Computed values

When Sc$_2$AlGa$_3$N$_6$ (#10) is calculated with DFT (PBEsol), the static dielectric constant is 60.9.

We ran DFT (PBE) on LaLuO3 (P3m1) and found that its static dielectric constant is 23.6. Experimentally, LaLuO3 (perovskite, Pnma) has a static permittivity of 22 (single crystal).

When CsKCdSe2 (P-4m2) is calculated with DFT-LDA (remark: doubtful), the static dielectric constant is 9.7.

When ordered Mg$_{0.5}$Zn$_{0.5}$O (#31) (+1.6% biaxial strain parallel to (001), zero out-of-plane strain) is calculated with DFT (PBE), the static dielectric constant is 8.3.

We ran DFT (PBEsol) on CsCl-type sodium bromide (#221) and found that its static dielectric constant is 17.1. Measurements on NaBr (Fm-3m) find a static permittivity of 6.27 (298 K).

When ordered Mg$_{0.75}$Cd$_{0.25}$F$_2$ (#221) is calculated with DFT (PBE), the static dielectric constant is 12.9.

We ran DFT (PBEsol) on cubic SrF2 (Fm-3m) (+1% biaxial strain in the (110) plane, other dimensions held) and found that its static dielectric constant is 7.8. Experiment gives unstrained SrF2 (fluorite, Fm-3m) a static permittivity of 6.3 (200 K).

When BaTiO3 (P4mm) (on the lattice of PbTiO3) is calculated with DFT (PBE) (remark: doubtful), the static dielectric constant is 38.0. In experiments on unstrained BaTiO3 (P4mm), the static permittivity is 1200 (at 1 MHz).

When sodium tetrathioantimonate (#217) is calculated with DFT (PBEsol), the static dielectric constant is 12.9.

We ran DFT (PBEsol) on Ge3Si3N8 (P-6) and found that its static dielectric constant is 9.2.

When Mg3SSeTe (P3m1) is calculated with DFT (PBE), the static dielectric constant is 7.6.

When Ga5AlP4As2 (Cm) is calculated with DFT (PBEsol) (remark: doubtful), the static dielectric constant is 13.0.

We ran DFT (PBE) on wurtzite zinc monosulfide (uniaxially strained by -1.5% along [1-100]) and found that its static dielectric constant is 9.1. Experimentally, unstrained ZnS (cubic, F-43m) has a static permittivity of 8.32.

We ran DFT (PBEsol) on NaCuMgTe2 (P-4m2) (remark: doubtful) and found that its static dielectric constant is 14.4.

We ran r2SCAN+D3(BJ) on ordered Ge$_{0.5}$Si$_{0.5}$C (#187) and found that its static dielectric constant is 11.3.

We ran DFT (PBE) on ferruccite (sodium borofluoride) (under biaxial strain of -1% in the (001) plane) and found that its static dielectric constant is 4.5.

We ran DFT (PBE) on ordered Mg$_{0.25}$Hg$_{0.25}$Zn$_{0.5}$S (#156) (remark: doubtful) and found that its static dielectric constant is 11.0.

We ran DFT (PBEsol) on BeZnS$_2$ (#160) and found that its static dielectric constant is 8.3.

When delafossite AuAlO$_2$ (#166) is calculated with DFT (PBE), the static dielectric constant is 12.7.

When defect chalcopyrite mercury selenogallate (#82) (uniaxially strained by -0.75% along [001]) is calculated with DFT (PBEsol) (remark: doubtful), the static dielectric constant is 13.4.

When ordered Sc$_{0.6}$In$_{0.2}$Al$_{0.2}$N (#8) (using the Sc$_3$GaAlN$_5$ cell parameters) is calculated with r2SCAN meta-GGA, the static dielectric constant is 32.2.

We ran revPBE on CaF2 (Fm-3m) (+4.5% shear strain between [001] and [110]) and found that its static dielectric constant is 10.0. In experiments on unstrained CaF2 (fluorite, Fm-3m), the static permittivity is 6.81.

We ran DFT (PBE) on BaLaGaO4 (I4mm) (+1.5% uniaxial strain along [001]) and found that its static dielectric constant is 49.9.

We ran DFT-LDA on rock-salt caesium fluoride and found that its static dielectric constant is 8.5. As measured, it has a static permittivity of 8.08 (293 K).

When Al2AsSb (Pmn21) (-4.5% uniaxial strain along [010], other dimensions held) is calculated with DFT (PBEsol) (remark: doubtful), the static dielectric constant is 12.5.

We ran DFT (PBE) on aluminum orthoniobate (#115) and found that its static dielectric constant is 186.1. When AlNbO4 (C2/m) is measured, the static permittivity is 12 (ceramic, microwave frequency).

When InGa4AlP6 (R3) (-2% biaxial strain in the (0001) plane) is calculated with r2SCAN+D3(BJ), the static dielectric constant is 10.8.

We ran DFT (PBEsol) on InSc2AlN4 (P-4m2) (+1.5% biaxial strain in the (001) plane) and found that its static dielectric constant is 12.2.

We ran PBEsol+D3(BJ) on NaCl-type lithium hydride (uniaxially strained by -0.8% along [111]) and found that its static dielectric constant is 12.8. Measurements on unstrained LiH (Fm-3m) find a static permittivity of 12.9 (table mostly at 300 K).

We ran DFT (PBE) on rutile (titanium(IV) oxide) (at 5 GPa) and found that its static dielectric constant is 557.9. In experiments on TiO2 (rutile, P42/mnm) at ambient pressure, the static permittivity is 85 (microwave substrate).

When Mg3SSe2 (I-4m2) is calculated with DFT (PBEsol), the static dielectric constant is 7.1.

When Li2HOI (Pnma) is calculated with DFT (PBE), the static dielectric constant is 5.0.